Computed values

In3Cu5O4 (C2/m) / MACE-MPA-0 (machine-learned potential) / K0: 58 GPa
RuCuAl4 (P4/mmm) / PET-OMAD-S (machine-learned potential) / K0: 110 GPa
ZrSiO4 (P2) / DFT (PBEsol) / K0: 38 GPa; vs measured: ZrSiO4 (I41/amd): bulk modulus = 229.3 GPa (single crystal, 295 K, Voigt-Reuss-Hill average of measured adiabatic elastic constants)
InGa3N3As (P3m1) / GFN1-xTB (tight binding) / K0: 78 GPa
rock-salt PbTe (Fm-3m) / DFT-LDA / K0: 49 GPa; vs measured: bulk modulus = 39.8 GPa
Ti3Ta2Co4Cu (P4mm) / MACE-MPA-0 (machine-learned potential) (remark: doubtful: it relaxed to a cell whose proportions differ from the given one's by over 8%) / K0: 171 GPa
rock-salt ScN (Fm-3m) / DFT (PBEsol) / K0: 213 GPa; vs measured: bulk modulus = 221 GPa (powder, synchrotron XRD in a diamond anvil cell to 53.9 GPa)
Ga3NAs2 (P3m1) / PET-OMAD-S (machine-learned potential) / K0: 82 GPa
InGa2P3 (Imm2), at p = 1 GPa / DFT (PBEsol) / K0: 82 GPa
δ-titanium mononitride / DFT (PBE) / K0: 278 GPa; vs measured: bulk modulus = 318 GPa (rock-salt)
Pd2Ni5 (Immm) / MACE-MPA-0 (machine-learned potential) / K0: 190 GPa
ZrTi2VSi4 (Pmmm) / PET-OMAD-S (machine-learned potential) / K0: 136 GPa
Ge3Si (P-4m2) / revPBE / K0: 63 GPa
InGaSe2 (R3m) / PET-OMat-S+D3(BJ) (machine-learned potential) / K0: 30 GPa
InN (F-43m) / DFT (PBEsol) / K0: 136 GPa; vs measured: InN (P63mc): bulk modulus = 126 GPa (powder)
Ga2AlAs3 (Cc) / GFN1-xTB (tight binding) / K0: 59 GPa
Mg2SSe (P-4m2) / PET-OMAD-S (machine-learned potential) / K0: 50 GPa
AlB3N3P (Pmm2) / PBE+D3(BJ) / K0: 104 GPa
SnSi3O8 (C2) / DFT (PBE) / K0: 11 GPa
Ag2CuIn3Sn2 (Pm) / SevenNet-0 (machine-learned potential) (remark: doubtful: it relaxed to a cell whose proportions differ from the given one's by over 8%) / K0: 53 GPa
GaP (R-3m) / DFT (PBE) / K0: 69 GPa; vs measured: GaP (cubic, F-43m): bulk modulus = 89 GPa
B2 IrAl / rev-vdW-DF2 / K0: 239 GPa
PdPt3 (R-3m) / EAM (force field) / K0: 273 GPa
MnCoNi2 (C2/m) / SevenNet-l3i5 (machine-learned potential) / K0: 162 GPa
Pb2GaNbO6 (P4/mmm) / MACE-MPA-0 (machine-learned potential) / K0: 160 GPa
Al4C2TeSe (R3m) / PET-OMAD-S (machine-learned potential) / K0: 72 GPa
Pt2Ni2GeSi3 (P4mm) / PET-OMat-S (machine-learned potential) / K0: 154 GPa
half-Heusler yttrium palladium bismuthide (F-43m) / DFT (PBEsol) / K0: 88 GPa
BaTaO3 (Pm-3m), with the lattice vectors of BaPaO3 / DFT (PBEsol) / K0: 43 GPa
IrWS (Pmn2_1) / PET-MAD-S 1.6 (machine-learned potential) (remark: doubtful: it relaxed to a cell whose proportions differ from the given one's by over 8%) / K0: 190 GPa
PbSnO2 (P4mm) / DFT-LDA / K0: 46 GPa
TiSiO4 (titanium orthosilicate) (Cmmm) / DFT (PBEsol) / K0: 257 GPa